First-principles data

BiCo₂CuO₄ (C2/m, no. 12), at 5 GPa by DFT-LDA (remark: doubtful) → density of states N(E) averaged over approximately E_F ± 0.2 eV 0.334 states/eV per atom
CuPd₂Sn (P2₁/m, no. 11), on the lattice of Ag2CuSn by GGA-PBE → density of states N(E) averaged over approximately E_F ± 0.2 eV 0.403 states/eV per atom
Co₂Fe₂MnNi (P4/mmm, no. 123) by GGA-PBEsol → density of states N(E) averaged over approximately E_F ± 0.2 eV 0.946 states/eV per atom, spin polarization near the Fermi level -54.83 %, maximum local spin moment 3.146 μB
GeSnTe₂ (Pmn2₁, no. 31) by GGA-PBE (remark: doubtful) → density of states N(E) averaged over approximately E_F ± 0.2 eV 0.036 states/eV per atom
C₄Hf₂MoZr (C2/m, no. 12) by GGA-PBE → density of states N(E) averaged over approximately E_F ± 0.2 eV 0.358 states/eV per atom
Co₂CuNi (I4/mmm, no. 139) by SCAN → density of states N(E) averaged over approximately E_F ± 0.2 eV 0.885 states/eV per atom, average band velocity magnitude at E_F 3.345 10⁵ m/s, spin polarization near the Fermi level -67.93 %, maximum local spin moment 1.926 μB
HfNbC2 (R-3m) by GGA-PBEsol → density of states N(E) averaged over approximately E_F ± 0.2 eV 0.316 states/eV per atom, average band velocity magnitude at E_F 6.405 10⁵ m/s
O₆RuSr₂Ti (I4/m, no. 87) by r²SCAN (remark: doubtful: the cells may be in different spin or electronic states, so their differences needn't come from the stated change) → density of states N(E) averaged over approximately E_F ± 0.2 eV 0.218 states/eV per atom
GeNi (Pm-3m, no. 221) by r²SCAN → density of states N(E) averaged over approximately E_F ± 0.2 eV 0.449 states/eV per atom, average band velocity magnitude at E_F 7.068 10⁵ m/s
Cu₂S₂Tl (I4/mmm, no. 139) by GGA-PBEsol → density of states N(E) averaged over approximately E_F ± 0.2 eV 0.528 states/eV per atom
Ba₂CuHgO₄ (P4/mmm, no. 123), +1.5% uniaxial strain along [100], other dimensions held by GGA-PBEsol → density of states N(E) averaged over approximately E_F ± 0.2 eV 0.091 states/eV per atom, strain energy per atom 1.441 meV/atom
PtNiS2 (Pmmm), -3% biaxial strain in the (001) plane by GGA-PBEsol → density of states N(E) averaged over approximately E_F ± 0.2 eV 0.221 states/eV per atom, strain energy per atom 15.29 meV/atom, mean in-plane stress σ_∥ (positive = tensile) -4.784 GPa
AlNi₂ (P-3m1, no. 164) by vdW-DF-C09 → density of states N(E) averaged over approximately E_F ± 0.2 eV 0.526 states/eV per atom
N₃VZr₂ (P-6m2, no. 187) by DFT-LDA → density of states N(E) averaged over approximately E_F ± 0.2 eV 0.578 states/eV per atom
ZrVTa2Si2 (Amm2), at 6 GPa by r²SCAN → density of states N(E) averaged over approximately E_F ± 0.2 eV 0.634 states/eV per atom
CdSiBi2 (P-4m2) by GGA-PBEsol → density of states N(E) averaged over approximately E_F ± 0.2 eV 0.487 states/eV per atom
CoHf₂Pt₂Si₄ (Imm2, no. 44) by MS2 → density of states N(E) averaged over approximately E_F ± 0.2 eV 0.525 states/eV per atom
ZrCuSiAs (P4/nmm), +2% biaxial strain in the (001) plane, other dimensions held by GGA-PBEsol → density of states N(E) averaged over approximately E_F ± 0.2 eV 0.176 states/eV per atom, strain energy per atom 12.62 meV/atom, mean in-plane stress σ_∥ (positive = tensile) 6.252 GPa
CdI2-type PtSe₂ by PBE+D3(BJ) → density of states N(E) averaged over approximately E_F ± 0.2 eV 0.243 states/eV per atom, average band velocity magnitude at E_F 4.751 10⁵ m/s
N₂TaZr (P-6m2, no. 187) by GGA-PBE → density of states N(E) averaged over approximately E_F ± 0.2 eV 0.494 states/eV per atom, average band velocity magnitude at E_F 3.358 10⁵ m/s
fluorite-type H₂La (Fm-3m, no. 225) by GGA-PBEsol → density of states N(E) averaged over approximately E_F ± 0.2 eV 0.315 states/eV per atom, average band velocity magnitude at E_F 5.123 10⁵ m/s
GeNi₂Si (Pmc2₁, no. 26), +1% biaxial strain in the (010) plane, other dimensions held by r²SCAN → density of states N(E) averaged over approximately E_F ± 0.2 eV 0.259 states/eV per atom
N₃NbTi₂ (Immm, no. 71), +1% biaxial strain in the (100) plane by GGA-PBE → density of states N(E) averaged over approximately E_F ± 0.2 eV 0.439 states/eV per atom, strain energy per atom 3.400 meV/atom, mean in-plane stress σ_∥ (positive = tensile) 5.547 GPa
AuTi (Pm-3m, no. 221), on the lattice of TiPt by TPSS → density of states N(E) averaged over approximately E_F ± 0.2 eV 1.228 states/eV per atom, average band velocity magnitude at E_F 2.993 10⁵ m/s, spin polarization near the Fermi level 21.79 %, maximum local spin moment 0.581 μB; vs measured: unstrained AuTi (orthorhombic Pmma): ordered moment = 0.15 μB (for Ti, neutron diffraction)